DFT results

formula, symmetry, system, theory, remark, volume per atom [A^3/atom], experiment
Au2BiLaS4, No. 10, -, MACE-MPA-0 (machine-learned potential), doubtful: it relaxed to a cell whose proportions differ from the given one's by over 8%, 23, -
Li2PbSnS2Se2, P-421m, -, PET-OMat-S (machine-learned potential), -, 26, -
BBi2Ni6, No. 225, -0.5% uniaxial strain along [110], r2SCAN meta-GGA, -, 13, -
GaIn7S4Se4, No. 156, -0.75% uniaxial strain along [0001], HSE06+D3, -, 28, -
cubic double perovskite Ba2GdNbO6, -, -, r2SCAN meta-GGA, -, 15, Ba2GdNbO6 (I4/m): volume 15.33 Å³/atom (diffraction)
Pb3SnSeTe2S, Pmm2, +1.6% biaxial strain in the (001) plane, r2SCAN meta-GGA, -, 32, -
Pt2Ta5V, No. 115, no spin, GGA-PBEsol, -, 16, -
MnTiO3, Pnma, -, GGA-PBEsol, not the ground state, 10, MnTiO3 (R-3): volume 10.89 Å³/atom (diffraction)